## C4H4Cl2 (No. 2)
r2SCAN+D3(BJ) results
electron effective mass m*: 1.24 mₑ

## zirconium titanium molybdenum sulfide Zr2TiMoS8 (No. 164)
PBEsol+DMFT results
maximum dynamically screened moment of a d shell in the paramagnetic state: 0.378 μ_B
largest instantaneous d-shell magnetic moment: 1.893 μ_B
mass enhancement m*/m: 1.352

## Cd3Zn2Se3Te2 (Cm), -0.75% uniaxial strain along [100]
TASK results
calculated direct band gap: 1.748 eV

## InB3N3P (Amm2)
r²SCAN results
formation enthalpy: -0.40 eV/atom

## CoAu3In3Sn intermetallic (No. 25), treated as non-magnetic
LDA results
density of states within about 0.4 eV of the Fermi energy: 0.583 states/eV per atom

## RbTaI6 (C2/m)
LDA results
remark: doubtful: it includes the strain energy of another functional's geometry
formation enthalpy: -1.14 eV/atom

## Pd6BBi2 (No. 225)
HSE12s results
density of states within about 0.2 eV of the Fermi energy: 0.332 states/eV per atom

## ScZr4TiPb4 (P4/m)
HISS+SOC results
density of states within about 0.2 eV of the Fermi energy: 0.590 states/eV per atom

## FeSbO4 (iron antimonate) (No. 109), +2.4% biaxial strain parallel to (001)
r²SCAN results
remark: doubtful: the result may have an error that comes from the set-up or the analysis
maximum local spin moment: 4.021 μ_B

## LaVO3 (lanthanum vanadite) (No. 74)
HSE12 results
remark: doubtful
calculated direct band gap: 3.674 eV

## YZrTiNi9 intermetallic (No. 160), +2% biaxial (0001) strain at constant perpendicular cell length
SevenNet-0 (machine-learned potential) results
strain energy E_s: 12.32 meV atom⁻¹
average of the two in-plane principal stresses (tension taken as positive): 6.983 GPa

## Ti5Mo4 (P-3m1)
r²SCAN results
c33: 259.8 GPa
c44: 42.06 GPa
ν_VRH: 0.369
longitudinal sound velocity v_l (polycrystalline): 5.587 km s⁻¹
polycrystalline transverse sound velocity: 2.546 km s⁻¹
Debye temperature (elastic): 338.5 K

## Ag7Cu intermetallic (No. 47)
PET-OMAD-S (machine-learned potential) results
Voigt–Reuss–Hill shear modulus: 38.09 GPa
Young's modulus E in the Hill approximation: 103.2 GPa
total energy with respect to the P4/mmm structure: 11.80 meV atom⁻¹
ν_VRH: 0.354
longitudinal sound velocity v_l (polycrystalline): 3.988 km s⁻¹
polycrystalline transverse sound velocity: 1.894 km s⁻¹

## GaSCl (Amm2), +0.75% biaxial strain in the (001) plane
HSE06+D3 results
electron effective mass m*: 0.33 mₑ

## alpha-krypton difluoride, at 1.5 GPa
r2SCAN+D3(BJ) results
remark: doubtful
directionally averaged hole effective mass (harmonic mean): 2.710 mₑ

## Pb2Zr3O8 (C2/m), +0.5% biaxial strain in the (010) plane
PET-MAD-S 1.6 (machine-learned potential) results
strain energy E_s: 0.289 meV atom⁻¹
average of the two in-plane principal stresses (tension taken as positive): 0.572 GPa

## GaMo4Te4Se4 (No. 216), +1.5% biaxial strain parallel to (001)
HSE06 results
magnetization M: 0.08 Bohr magnetons per atom

## Ag6PNbS8 (P-4m2)
LDA results
remark: doubtful: it includes the strain energy of another functional's geometry
formation enthalpy: -0.25 eV/atom

## KSbF4 (C2)
LDA results
remark: doubtful: it includes the strain energy of another functional's geometry
formation enthalpy: -2.71 eV/atom

## Si2PN3 (No. 4), lattice fixed to that of Ge2PN3
r²SCAN results
electron effective mass m*: 0.65 mₑ

## LiPd2Zn intermetallic (No. 225)
optB88-vdW results
calculated bandgap energy: 0.00 eV

## Mg2Mn2S3Te (R3m), on the lattice of Mg2Hg2S3Te
PBEsol+DMFT results
calculated bandgap energy: 2.04 eV

## tantalum palladium platinum germanide Ta2PdPtGe2 (No. 26)
PBEsol results
theoretical density: 14.36 g/cm³
nearest-neighbor distance averaged over all atoms: 2.514 Å
a-axis length: 3.838 Å
b-axis lattice constant: 7.554 Å
unit-cell edge length c: 6.450 Å
⟨d_NN⟩ (Ta site, 15-fold coordination): 3.001 Å

## cesium rubidium osmium oxide CsRbOsO4 (No. 82), I-4 site ordering, fraction of unlike pairs = 78%
PBEsol results
formation enthalpy: -1.41 eV/atom

## Sc3ZrAu2 intermetallic (No. 123)
PBEsol results
remark: without LO-TO splitting
maximum zone-center phonon frequency (no LO-TO splitting): 237 cm^-1

## A15 RhCr3, -0.5% biaxial strain parallel to (001)
r2SCAN+SOC results
density of states within about 0.2 eV of the Fermi energy: 1.476 states/eV per atom
strain energy E_s: 1.024 meV atom⁻¹
average of the two in-plane principal stresses (tension taken as positive): -2.705 GPa

## Bi2Ir2O7 (Fd-3m), -0.8% uniaxial strain along [111]
r²SCAN results
mean atomic volume: 12.6 Å³/atom

## Ni13Co2 (C2/m)
r²SCAN results
theoretical density: 9.254 g/cm³
nearest-neighbor distance averaged over all atoms: 2.443 Å
a-axis length: 10.43 Å
b-axis lattice constant: 3.490 Å
unit-cell edge length c: 8.859 Å
lattice parameter β (conventional cell): 101.3 deg

## Sb4As2SeS2 (No. 2), P-1 atomic arrangement
PET-OMAD-S (machine-learned potential) results
mean atomic volume: 26.1 Å³/atom

## gold indium selenide AuInSe2 (No. 166)
vdW-DF2 results
lowest zone-center optical phonon frequency (negative if imaginary): 42.27 cm^-1

## CoPt3 intermetallic (No. 221), -1.5% uniaxial strain parallel to [110]
MEAM (force field) results
mean atomic volume: 14.3 Å³/atom
measured: unstrained CoPt3 (Pm-3m): volume 14.06 Å³/atom (diffraction)

## Mo4Rh8Co3Ir intermetallic (No. 8)
r2SCAN+rVV10 results
density of states within about 0.4 eV of the Fermi energy: 0.653 states/eV per atom
spin polarisation near the Fermi level: 5.35 %
maximum local spin moment: 1.705 μ_B